PBEsol+DMFT run on CuNb3N [Pm-3m] finished: largest paramagnetic-state d-shell local moment at long times = 0.113 μB, largest instantaneous d-shell magnetic moment = 1.721 μB, quasi-particle mass in units of the bare band mass = 1.130
DFT (PBEsol) run on CdPb3Sn2Se6 [Pm], at 3 GPa finished: min. optical phonon freq. at Γ (imag. as negative) = 19.65 cm^-1
B3LYP run on RuRbKSe2Cl4 [I-4m2] finished: calculated band gap E_g = 1.21 eV
r2SCAN meta-GGA run on ZrNbV4 [F-43m], +1% uniaxial strain along [111], other dimensions held finished: average nearest-neighbor distance = 2.701 Å, shortest V–neighbor distance in the first coordination shell = 2.548 Å, longest V bond length in the first coordination shell = 2.577 Å
DFT (PBEsol) run on PtIrSi2 [Pmc2_1] finished: formation energy per atom = -0.79 eV atom⁻¹
DFT (PBEsol) run on In4Al2NP5 [Pm] (remark: without LO-TO splitting) finished: top zone-centre optical mode = 493 cm^-1
HSE06 hybrid DFT run on Ga4InSb3Te3 [Pmm2] (remark: doubtful: it includes the strain energy of another functional's geometry) finished: formation energy referenced to the Pmm2 phases of Ga5Sb3Te3 and In5Sb3Te3 = 11.16 meV atom⁻¹
HSE06 hybrid DFT run on CrB-type CaSi [Cmcm] (remark: without LO-TO splitting) finished: top zone-centre optical mode = 388 cm^-1; vs lab value: CaSi (Cmcm): highest zone-centre phonon 355.9 cm⁻¹ (film, micro-Raman at room temperature)
r2SCAN meta-GGA run on Ti4SiC2Sb [P-6m2] finished: ρ_ph(300 K) in the ab plane = 17.62 μΩ-cm, phonon resistivity ρ_ph parallel to c at room temperature = 35.39 μΩ-cm, EPC constant λ = 0.428, electronic mean free path ℓ at room temperature = 5.582 nm
DFT (PBEsol) run on Fr2NaGaF6 [Fm-3m] finished: mean atomic volume = 17.0 A^3/atom
PET-OMat-S (machine-learned potential) run on Co2Ca2Ge2C [C2/m] (remark: without LO-TO splitting) finished: top zone-centre optical mode = 905 cm^-1
HSE06 hybrid DFT run on MnPb2TeO6 [Fm-3m], on the lattice of Ba2MnTeO6 (remark: without LO-TO splitting) finished: top zone-centre optical mode = 720 cm^-1
DFT (PBEsol) run on Sr2CaSe3 [P-3m1] finished: formation energy per atom = -2.06 eV atom⁻¹
PBEsol+DMFT run on Al4Co4SiGe3 [I4mm] finished: largest paramagnetic-state d-shell local moment at long times = 0.252 μB, largest instantaneous d-shell magnetic moment = 1.346 μB, quasi-particle mass in units of the bare band mass = 1.433
PET-MAD-S 1.6 (machine-learned potential) run on CaRh3SiGe [P-6m2] (remark: without LO-TO splitting) finished: top zone-centre optical mode = 388 cm^-1
PET-OMat-S (machine-learned potential) run on MoTiSi2C4 [P3m1], at 8 GPa finished: min. optical phonon freq. at Γ (imag. as negative) = 79.40 cm^-1
r2SCAN meta-GGA run on Zn2Sn2AsBiSb2 [C2] finished: formation energy per atom = -0.10 eV atom⁻¹
DFT-LDA run on Ni5PdPtFe [P4/mmm] finished: average DOS within approximately ±0.2 eV of the Fermi level = 1.286 states/eV per atom, spin polarisation near the Fermi level = -51.15 %, maximum spin magnetic moment on a single atom = 2.767 μB
RPA@r2SCAN run on wurtzite ZnTe [P63mc] finished: energy difference ΔE with respect to the zincblende phase = 2.18 meV atom⁻¹
r2SCAN meta-GGA run on strontium aluminate [C2], -0.75% biaxial strain in the (010) plane (remark: without LO-TO splitting) finished: top zone-centre optical mode = 928 cm^-1
SevenNet-0 (machine-learned potential) run on In5NSb4 [I-4] finished: mean atomic volume = 31.5 A^3/atom
SG4 run on Sc5C [R-3m] finished: mean atomic volume = 20.9 A^3/atom
PET-OMat-S (machine-learned potential) run on TiNi2Si2 [I4/mmm] finished: formation energy per atom = -0.63 eV atom⁻¹
DFT-LDA run on BaSrPb4As4 [P2/m] finished: formation energy per atom = -0.55 eV atom⁻¹
HSE06 hybrid DFT run on Cd3Te2Cl2 [I213] finished: calculated minimum vertical band gap = 2.451 eV
r2SCAN meta-GGA run on ScGaAl [P4/nmm] finished: electrical resistivity at 300 K = 24.1 μΩ-cm
DFT (PBEsol) run on Ga2Ag2Sc [I4/mmm] (remark: without LO-TO splitting) finished: top zone-centre optical mode = 275 cm^-1
RPA@r2SCAN run on RuTaAs [F-43m] finished: formation energy per atom = -0.48 eV atom⁻¹
r2SCAN meta-GGA run on TaRu [P4/nmm], on the lattice of VRu finished: average DOS within approximately ±0.2 eV of the Fermi level = 0.562 states/eV per atom, Fermi velocity averaged over the Fermi surface = 5.020 10⁵ m/s, Drude plasma energy ħω_p averaged over directions = 6.000 eV, ħω_p,ab = 6.445 eV, c-axis Drude plasma frequency = 4.993 eV, ρ_0λ averaged over transport directions = 8.562 10⁻¹⁶ Ω m²
HSE06 hybrid DFT run on NbVZrN3 [P3m1], on the lattice of ZrTiNbN3 finished: calculated band gap E_g = 0.00 eV
MACE-MPA-0 (machine-learned potential) run on ZnLaAsO [R-3m] finished: modulus of rigidity (Hill average) = 40.58 GPa, Hill Young's modulus E_H = 105.5 GPa, elastic stiffness constant C11 = 142.5 GPa, elastic stiffness constant C12 = 65.40 GPa, elastic stiffness constant C13 = 55.26 GPa, elastic stiffness constant C33 = 156.0 GPa
N12 run on Ni2CuIn [I4/mmm] finished: formation energy per atom = -0.16 eV atom⁻¹